Simulation summary

We ran PBE0 on Na2LuScSeS3 [Pm] and found that its calculated E_gap is 3.4 eV.
When hexagonal GeHf4InN2 [P-6m2] is calculated with PET-OMat-S (machine-learned potential) (remark: without LO-TO splitting), the highest phonon wavenumber at q = 0 (without LO–TO splitting) is 513 cm-1.
When trigonal CsLaSe2 [P-3m1] is calculated with PET-OMat-S (machine-learned potential), the wavenumber of the lowest-lying optical phonon at the Brillouin zone centre (negative if imaginary) is 36.95 cm-1, the average lattice thermal conductivity at 300 K is 1.466 W/(m K), the lattice thermal conductivity perpendicular to the c axis at 300 K is 1.756 W/(m K), the lattice thermal conductivity κL along c at 300 K is 0.886 W/(m K) and the Tr(κL)/3 at 300 K with zero isotopic mass variance is 1.472 W/(m K).
We ran r²SCAN on AgInSn [Pmc21] and found that its mean density of states in a window of roughly ±0.4 eV centred on EF is 0.366 states/eV per atom, its free-carrier plasma energy averaged over all directions is 6.108 eV and its mean ρ0 × λ over crystal directions is 13.76 10⁻¹⁶ Ω m².
When tetragonal IrNiW2 [P4/mmm] is calculated with r²SCAN, the ρ is 18.21 g/cm3, the nearest-neighbor distance averaged over all atoms is 2.669 Å, the a-axis length is 2.723 Å, the lattice parameter c is 7.608 Å and the mean Ni-site bond distance (CN = 12) is 2.675 Å.
We ran r2SCAN+rVV10 on monoclinic Br5I3V4 [Cm] (remark: not the ground state) and found that its maximum local spin moment is 2.728 μ_B and its mixing enthalpy with respect to P-3m1 VI2 and P-3m1 VBr2 is 12.40 meV atom⁻¹.
When monoclinic AsLa6P3Se2 [C2] ((100)-plane biaxial strain: +1.6%) is calculated with r²SCAN, the distance from La to its farthest first-shell neighbor is 3.154 Å and the strain perpendicular to the (100) plane is -1.442 %.
We ran GGA-PBEsol on orthorhombic Pd2Ta [Immm] (-2.25% uniaxial deformation along [001], cell otherwise fixed) (remark: without LO-TO splitting) and found that its highest phonon wavenumber at q = 0 (without LO–TO splitting) is 226 cm-1.
We ran HSE on trigonal Cl6LiRbSn [P312] ((0001)-plane biaxial strain: -0.8%) (remark: without LO-TO splitting) and found that its highest phonon wavenumber at q = 0 (without LO–TO splitting) is 323 cm-1.
When cubic calcium difluoride (starting from the Immm structure) is calculated with PBEsol+D3, the formation enthalpy is -4.3 eV per atom. Measurements on CaF2 (Fm-3m) find a formation enthalpy of -1219.6 kJ/mol.
We ran r²SCAN on tetragonal CsLiO2Zn [I-4m2] and found that its wavenumber of the lowest-lying optical phonon at the Brillouin zone centre (negative if imaginary) is 50.11 cm-1, its average lattice thermal conductivity at 300 K is 5.068 W/(m K), its lattice thermal conductivity perpendicular to the c axis at 300 K is 6.722 W/(m K), its lattice thermal conductivity κL along c at 300 K is 1.761 W/(m K) and its Tr(κL)/3 at 300 K with zero isotopic mass variance is 5.134 W/(m K).
We ran MACE-MPA-0 (machine-learned potential) on fluorite zirconium oxide and found that its V/N is 11 Å³ per atom. When it is measured, the volume is 10.99 Å³/atom (diffraction).
When rhombohedral perovskite lanthanum aluminum oxide is calculated with G0W0+BSE, the n_BSE(589 nm) is 2.117. When it is measured, the refractive index is 2 (at 1240 nm, spectroscopic ellipsometry).
When Cu2GaBTe2Se2 [C2] is calculated with HSE, the V/N is 22 Å³ per atom.
We ran LDA on cubic F6FeNb [Fm-3m] ((001)-plane biaxial strain: -1%) and found that its calculated E_gap is 0.0 eV.
When FrRbCuAgTe2 [C2/m] is calculated with HSE, the formation enthalpy is -0.7 eV per atom.